With rVV10, we obtain for SnSe (space group Fmm2) a unit cell dimension a of 6.122 Å, a cell length b of 12.82 Å, a c-axis length of 6.135 Å, a density of 5.455 g/cm^3, an average nearest-neighbor distance ⟨d$_{NN}$⟩ of 2.773 Å and a minimum first-shell distance around Se of 2.773 Å. In the lab, SnSe (orthorhombic, Pnma) shows a density of 6.18 g/cm³.

With N12, we obtain for tetragonal GaK$_{2}$H$_{5}$ (space group P4/mmm) a static relative permittivity of 15.0.

With DFT (LDA), we obtain for defect chalcopyrite manganese selenogallate a lowest q = 0 optical phonon frequency ν$_{opt}$ (minus sign if imaginary) of 73.29 1/cm.

With DFT-r2SCAN, we obtain for rhombohedral Al$_{6}$TeO$_{12}$ (space group R$\bar{3}$) an electron effective mass m* of 0.57 m₀.

With AM05, we obtain for orthorhombic CuKTe (space group Cmcm) (remark: doubtful) a hole effective mass (harmonic mean over directions) of 0.833 m₀.

Calculations on TaNb (space group Fd-3m) with DFT-PBEsol yield a lowest q = 0 optical phonon frequency ν$_{opt}$ (minus sign if imaginary) of 145.6 1/cm, a λ$_{ep}$ of 1.078 and a mean free path of electrons at 300 K of 3.130 nm. In experiments on TaNb (alloy, Im-3m), the electron–phonon coupling constant is 0.78 (by McMillan's formula, from measured Tc and Debye temperature).

With DFT-PBEsol, we obtain for cubic boron monoarsenide (space group F$\bar{4}$3m) (12 GPa) an average ε$_{∞}$ of 9.615, an orientationally averaged refractive index in the long-wavelength limit of 3.101 and a Δn (n$_{e}$ − n$_{o}$) of 0.000. As measured, BAs (zincblende, F-43m) at ambient pressure has a refractive index of 3.29 (298 K).

With DFT-r2SCAN, we obtain for MgHg2S3 (space group Cc) (+3.6% uniaxial strain along [010]) a volume per atom of 25.0 Å^3/atom.

With HISS, we obtain for tetragonal Sn$_{2}$Rh (space group I4/mcm) (remark: without LO-TO splitting) a highest phonon wavenumber at q = 0 (without LO–TO splitting) of 245 1/cm.

With DFT-r2SCAN, we obtain for hexagonal Al$_{2}$Mn (space group P6/mmm) (remark: not the ground state; without LO-TO splitting) a highest phonon wavenumber at q = 0 (without LO–TO splitting) of 403 1/cm.

With DFT-r2SCAN, we obtain for monoclinic ordered MgS$_{0.5}$Se$_{0.25}$Te$_{0.25}$ (space group Cm) a theoretical energy gap of 2.57 eV.

Calculations on monoclinic CdNbI$_{4}$ (space group C2/m) with DFT (LDA) yield a volume per atom of 31.4 Å^3/atom.

With optPBE-vdW, we obtain for tetragonal NiIrMo$_{2}$ (space group I4/mmm) an E$_{f}$ of -0.14 eV per atom.

With GW (G0W0 from r2SCAN), we obtain for rhombohedral ordered Cd$_{0.75}$Hg$_{0.25}$S$_{0.75}$Te$_{0.25}$ (space group R3m) a theoretical energy gap of 1.17 eV.

With DFT-r2SCAN, we obtain for tetragonal AgPdZr$_{4}$ (space group I422) an E$_{f}$ of -0.22 eV per atom.

With DFT-r2SCAN, we obtain for trigonal Ta$_{2}$CN (space group P$\bar{3}$m1) an E$_{f}$ of -0.69 eV per atom.

With DFT-r2SCAN, we obtain for Hf3TiIr4 (space group Imm2) a unit cell dimension a of 6.051 Å, a cell length b of 7.027 Å, a c-axis length of 6.304 Å, a density of 16.75 g/cm^3, an average nearest-neighbor distance ⟨d$_{NN}$⟩ of 2.713 Å and a minimum first-shell distance around Hf of 2.737 Å.

With optB86b-vdW, we obtain for monoclinic Pd$_{6}$VTiSc$_{4}$ (space group C2/m) (remark: doubtful: it includes the strain energy of another functional's geometry) an E$_{f}$ of -0.67 eV per atom.

Calculations on cubic TaHf$_{3}$N (space group Pm$\bar{3}$m) with AM05 yield an average DOS within approximately ±0.2 eV of the Fermi level of 0.577 states/eV per atom.

Calculations on TiNbIn (space group I4mm) with mBEEF yield an E$_{f}$ of -0.09 eV per atom.

Calculations on rhombohedral SnCdAg$_{2}$Br$_{6}$ (space group R3) with GW (G0W0 from r2SCAN) yield a theoretical energy gap of 3.34 eV.

Calculations on rhombohedral In$_{4}$HgSb$_{4}$S (space group R3m) with DFT-r2SCAN yield a volume per atom of 33.6 Å^3/atom.

With DFT-r2SCAN, we obtain for orthorhombic Bi$_{2}$PtSr (space group Cmmm) an E$_{f}$ of -0.66 eV per atom.

With DFT-HSE06, we obtain for rhombohedral ZnLuAsO (space group R$\bar{3}$m) a theoretical energy gap of 1.10 eV.

With DFT-PBEsol, we obtain for tetragonal ordered Mg$_{0.5}$Cd$_{0.25}$Zn$_{0.25}$O (space group P$\bar{4}$m2) (uniaxial [001] strain of +0.5%) (remark: without LO-TO splitting) a highest phonon wavenumber at q = 0 (without LO–TO splitting) of 607 1/cm.

With DFT (LDA), we obtain for tetragonal Al$_{5}$PtZn (space group P4/mmm) an E$_{f}$ of -0.31 eV per atom.

With DFT-PBEsol, we obtain for trigonal Al$_{2}$Ga$_{2}$N$_{3}$P (space group P3m1) (uniaxial [1$\bar{1}$00] strain of +1.6%) an average DOS within approximately ±0.2 eV of the Fermi level of 0.067 states/eV per atom, an energy relative to the unstrained structure of 1.875 meV per atom and a uniaxial stress (+ tensile, − compressive) of 3.195 GPa.

Calculations on orthorhombic NiCu$_{3}$La$_{6}$ (space group Amm2) (uniaxial [010] strain of -0.5%) with r2SCAN+SOC yield an average DOS within approximately ±0.2 eV of the Fermi level of 0.955 states/eV per atom.

Calculations on orthorhombic AgYSSe (space group Cmm2) with DFT-PBEsol yield an electron effective mass m* of 0.33 m₀.

Calculations on VNiIrPt (space group Pmmm) with DFT-PBEsol (remark: without LO-TO splitting) yield a highest phonon wavenumber at q = 0 (without LO–TO splitting) of 238 1/cm.

With DFT-HSE06, we obtain for tetragonal Bi$_{2}$ZnSrCs$_{2}$ (space group P$\bar{4}$m2) (remark: without LO-TO splitting) a highest phonon wavenumber at q = 0 (without LO–TO splitting) of 145 1/cm.

With DFT-PBEsol, we obtain for cubic InLa$_{7}$ (space group Fm$\bar{3}$m) (uniaxial [110] strain of +4.5%) a density of 6.984 g/cm^3, an average nearest-neighbor distance ⟨d$_{NN}$⟩ of 3.545 Å, a minimum first-shell distance around La of 3.545 Å, a first-shell La bond distance (max.) of 3.710 Å and a mean strain normal to the load axis of -1.114 %.